Simulation summary

r2SCAN meta-GGA gives AuSc3O6 (P-1) a K0 of 181 GPa.
r2SCAN meta-GGA gives La2MoO6 (I-42m) a mean atomic volume of 16.6 Å3/atom. As measured, it has a volume of 14.85 Å³/atom (diffraction).
r2SCAN meta-GGA predicts that a (11-23) slab of InGaAsP (R3m) has a surface energy per unit area of 0.71 J/m2.
HSE06 hybrid DFT predicts that Ra5Sb2O2 (P4/mmm) has a calculated energy gap of 0.93 eV.
r2SCAN, at 300 K with vibrations gives Ba3(AsO4)2 (R-3m) a phonon-corrected volume V at room temperature from the r2SCAN meta-GGA of 16.08 Å3/atom. In the lab, it shows a volume of 15.63 Å³/atom (diffraction).
PBEsol+DMFT at 600 K, paramagnetic gives Sr4Nb3O10 (I4/mmm) a DMFT mass enhancement of 1.26, an electronic specific heat coefficient γ per formula unit from dynamical mean-field theory of 15.3 mJ/(mol K²), an instantaneous local moment (DFT+DMFT) of 1.495 μ_B, a local magnetic moment at long times in dynamical mean-field theory of 0.26 μ_B and a PM-state E_gap (DMFT) of 0.0 eV.
r2SCAN meta-GGA predicts that BaSF (Cmce) has a mean atomic volume of 23.8 Å3/atom. Experimentally, BaSF (C2/m) has a volume of 22.68 Å³/atom (293 K, diffraction).
r2SCAN meta-GGA gives MnSc2Se2S2 (Cm) a K0 of 61 GPa.
derived from r2SCAN and from AFQMC on cohesion (with the RPA's size correction) predicts that Ca3MgO4 (Cmmm) has an AFQMC cohesive energy density of 0.421 eV/Å³.
r2SCAN meta-GGA gives WRu7 (P-6m2) a rigidity modulus of 198 GPa and an E-modulus of 496 GPa.
r2SCAN+DMFT at 600 K, paramagnetic predicts that Ti2VO4 (Fdd2) (double counting: following, kelvin: 600) has a PM-state E_gap (DMFT) of 0.0 eV, a largest dynamically screened local magnetic moment along a single axis in the paramagnetic phase (DMFT) of 2.19 μ_B and a largest DMFT instantaneous local moment m_inst along the spin quantisation axis of 2.49 μ_B.
HSEsol gives SrY2O4 (Pnma) a heat of formation of -3.55 eV atom⁻¹.
r2SCAN meta-GGA predicts that Sr4NiRe2O12 (R-3m) has a heat of formation of -2.46 eV atom⁻¹.
r2SCAN meta-GGA predicts that Ba3Ga2O5F2 (I4/mmm) has a crystal density of 6.31 g/cm3, an E_hull (compound itself excluded from the hull) of 66 meV per atom and a crystal binding energy relative to isolated atoms of 5.22 eV atom⁻¹.
AFQMC on cohesion (with the RPA's size correction) gives TlAsO2 (Cc) an AFQMC atomization energy per atom of 3.86 eV atom⁻¹ and a ratio of the correlation contribution to the total cohesive energy of 56 %.
r2SCAN+U gives SrV8O20 (P1) (remark: the magnetic order is undecided) a total magnetic moment per atom of 0.07 μB per atom.